Simulation summary

[PET-MAD-S 1.6 (machine-learned potential)] In3Ga2P3As2 (Cm): lowest zone-center optical phonon frequency (negative if imaginary) = 53.69 cm⁻¹
[rev-vdW-DF2] W3SeS5, free-standing 2D crystal (remark: doubtful): valence band maximum below the vacuum level = 5.93 eV
[DFT (PBE)] AlInN2 (P-4m2): bulk elastic modulus = 155 GPa
[DFT (PBE)] Al2AsSb (R3m), (11-20)-oriented surface, thickness t = 8.5 Å: electron affinity (EA) = 4.14 eV
[PBE+D4] InP, (110) film, about 10 Å thick, with As for the outermost P: valence band maximum below the vacuum level = 4.74 eV
[DFT (PBEsol)] Rb2SbBr6 (rubidium hexabromoantimonate(IV)) (Fm-3m), neutral carbon interstitial (C(i)), 36-atom supercell, elemental reference states: defect formation energy = 3.55 eV
[DFT (PBE)] Pd2SiGe (P21): formation energy from the elements = -0.37 eV atom⁻¹
[r2SCAN meta-GGA] Hf2CO (R-3m), neutral vacancy on the oxygen sublattice (VO), 28-atom supercell, elemental reference states (remark: doubtful): defect formation energy = 4.70 eV
[DFT (PBE)] LaAlO3 (lanthanum aluminate) (I4/mcm), (100)-oriented surface, thickness t = 5.4 Å: valence band maximum below the vacuum level = 5.65 eV
[DFT (PBEsol)] Sn2Si3C4Ge (R3m), (11-20)-oriented surface, thickness t = 6.8 Å: theoretical bandgap energy = 0.00 eV
[PBE+D3(BJ)] CrB-type calcium monosilicide, (001)-oriented surface, thickness t = 9.7 Å (remark: doubtful): DOS within ~0.2 eV of EF = 0.239 states/eV per atom
[DFT (PBEsol)] Si2GeN4 (P21/m), (010) surface, 7.4 Å film: theoretical Eg^dir = 1.075 eV
[PET-OMAD-S (machine-learned potential)] In3AlGa4As8 (Pm): bulk elastic modulus = 59 GPa
[DFT (PBEsol)] TiVO4 (Cmmm), (100)-oriented surface, thickness t = 6.4 Å (remark: doubtful): DOS within ~0.2 eV of EF = 0.226 states/eV per atom, spin polarization around the Fermi energy = 93.93 %
[DFT (PBEsol)] Ca3SnTe4 (Pm-3m): me* = 0.09 mₑ
[HSE06 hybrid DFT] ZrSSe, free-standing 2D crystal: theoretical bandgap energy = 1.45 eV
[DFT (PBEsol)] MnP-type palladium monogermanide: formation energy from the elements = -0.51 eV atom⁻¹
[DFT-LDA] ZrSiO4 (zirconium silicate), slab model of the (110) surface, ~9 Å thick: electron affinity (EA) = 3.91 eV
[DFT (PBE)] GaAl2N3, (010) film, about 14 Å thick ({110} on the underlying cubic axes), with In for the outermost Al: electron affinity (EA) = 4.18 eV
[DFT (PBEsol)] zinc-blende CdS (F-43m), (110) surface, 8.3 Å film: surface energy σ = 0.42 J/m2
[DFT-LDA] RuCuGa4 (Pmmm), Pt substituting for Ru, 1 in 4: energy of substitution = -0.95 eV
[LDA (VWN)+U] CoCl2 (cobalt chloride) (P-3m1): theoretical bandgap energy = 2.74 eV [measured: CoCl2 (R-3m): optical gap 3.35 eV (single crystal, charge-transfer absorption edge)]
[DFT (PBE)] BaSr2Ti3O9 (P-3m1): theoretical bandgap energy = 1.90 eV
[MACE-MPA-0 (machine-learned potential)] FeNbSe4 (Cm), sheet, 3 layers (remark: doubtful: it includes the strain energy of another functional's geometry): cleaving energy = -0.05 J/m2
[DFT (PBE)] MgIn5 (P-62m), (10-10)-oriented surface, thickness t = 5.0 Å: average nearest-neighbor distance = 3.142 Å, film thickness (nucleus to nucleus) = 3.260 Å, minimum nearest-neighbour distance = 3.129 Å
[DFT (PBEsol)] CaN2 (calcium diazenide) (I4/mmm), (100)-oriented surface, thickness t = 10.6 Å: average nearest-neighbor distance = 1.613 Å, film thickness (nucleus to nucleus) = 9.066 Å, minimum nearest-neighbour distance = 1.206 Å
[MACE-MPA-0 (machine-learned potential)] CdIn2Se4 (cadmium indium selenide) (P-42m), neutral vacancy on the cadmium sublattice (VCd), 28-atom supercell, elemental reference states: defect formation energy = 2.62 eV
[SevenNet-l3i5 (machine-learned potential)] Al2InGa2Sb5 (C2): formation energy from the elements = -0.14 eV atom⁻¹
[r2SCAN meta-GGA] La4Ag8Mg3In (Pm-3m): cell volume per atom = 23.6 Å^3/atom
[WC] Mg2SnSiN4 (I-4), (100)-oriented surface, thickness t = 11.8 Å (remark: doubtful: it includes the strain energy of another functional's geometry): surface energy σ = 2.95 J/m2
[optB86b-vdW] Al6PAs2Sb3 (Pm), neutral antisite arsenic on the aluminum sublattice (AsAl) (site 4 of 6), 48-atom supercell, elemental reference states (remark: doubtful: it includes the strain energy of another functional's geometry): defect formation energy = 1.71 eV
[PET-OMat-S (machine-learned potential)] HgGeCl6, free-standing 2D crystal: formation energy from the elements = -0.87 eV atom⁻¹